| Crystal | Symmetry | Functional | Energy of formation [eV per atom] | expt. |
|---|---|---|---|---|
| monoclinic Bi2CdS4 | C2/m | HSE06, corrected for spin-orbit coupling | -0.37 | - |
| orthorhombic KY(TeO3)2 | Pnma | revTPSS | -1.90 | - |
| MnGeO3 | Pbca | DFT-PBEsol | -1.53 | - |
| monoclinic Ba2CuTeO6 | C2/m | SCAN | -2.04 | - |
| CrF2 | P21/c | r²SCAN+U | -2.69 | formation enthalpy = -778 kJ/mol, or -2.688 eV/atom (298 K) |
| rhombohedral tetraboron carbide | R-3m | r²SCAN+D3 | -0.05 | formation enthalpy = -71.1 kJ/mol, or -0.147 eV/atom (298.15 K) |
| tetragonal magnesium ditantalate | P4_2/mnm | HSEsol | -3.04 | - |
| L12 YPd3 | Pm-3m | MS2 | -0.82 | formation enthalpy = -316 kJ/mol (direct synthesis calorimetry) |
| Nb2AlC MAX phase | P63/mmc | DFT-PBEsol | -0.58 | - |
| α-magnesium dihydride | - | PBE+D3 | -0.22 | formation enthalpy = -75.3 kJ/mol (rutile) |
| hexagonal Zr5Ge3 | P6_3/mcm | vdW-DF-cx | -0.87 | - |
| tetragonal La5Si3 | I4/mcm | DFT-PBEsol | -0.63 | - |
| Tb3Fe5O12 | Ia-3d | vdW-DF2 | -2.50 | - |
| calcite-type gallium orthoborate | - | vdW-DF3-opt2 | -2.29 | - |
| B2 YAg | - | optB86b-vdW | -0.37 | formation enthalpy = -53.6 kJ/mol |
| orthorhombic Re2P | Pnma | r²SCAN, corrected for spin-orbit coupling | -0.27 | - |
| orthorhombic rubidium tetrachlorocuprate(II) | Cmce | DFT-HSE06 | -1.52 | - |
| covellite CuS | P63/mmc | r²SCANh | -0.30 | formation enthalpy = -53.1 kJ/mol (298 K) |
| monoclinic Tl2SnS3 | C2/m | vdW-DF3-opt2 | -0.43 | - |
| rhombohedral bismuth(III) iodide | - | DFT-PBE | -0.49 | formation enthalpy = -150 kJ/mol (298 K) |
| rhombohedral dibismuth tritelluride | R-3m | DFT-r2SCAN | -0.27 | formation enthalpy = -78.24 kJ/mol (298 K) |
| rhombohedral K3B6O10Br | R3m | BLYP | -2.46 | - |
| monoclinic cobalt thiophosphate | C2/m | vdW-DF-cx | -0.30 | - |
| K2AgIn3Se6 | C2/c | DFT-PBE | -0.76 | - |
| Mg2Pb | Fm-3m | MACE-MPA-0 (a learned potential that was trained on PBE), at its own relaxed structure and not DFT's | -0.05 | formation enthalpy = -52.72 kJ/mol |
| pyrochlore-type lanthanum zirconium oxide | - | rev-vdW-DF2 | -3.69 | formation enthalpy = -4102 kJ/mol (powder, 298 K, high-temperature oxide melt drop solution calorimetry) |
| monoclinic aluminium triiodide | P2_1/c | r²SCAN-L | -0.74 | formation enthalpy = -313.8 kJ/mol (298.15 K, evaluated thermochemical table) |
| orthorhombic Na2Ga2GeS6 | Fdd2 | optB86b-vdW | -0.85 | - |
| Ni3Sn-type lanthanum trialuminide | P6_3/mmc | r²SCAN0 | -0.56 | formation enthalpy = -176 kJ/mol (powder, direct calorimetry) |
| rhombohedral cadmium dichloride | R-3m | r²SCAN-L | -1.33 | formation enthalpy = -1.353 eV/atom (C19, 298.15 K) |
| TiBe12 | I4/mmm | revPBE+D3 | -0.15 | - |
| rhombohedral sodium metaborate | R-3c | r²SCAN0 | -2.47 | formation enthalpy = -977 kJ/mol (298 K) |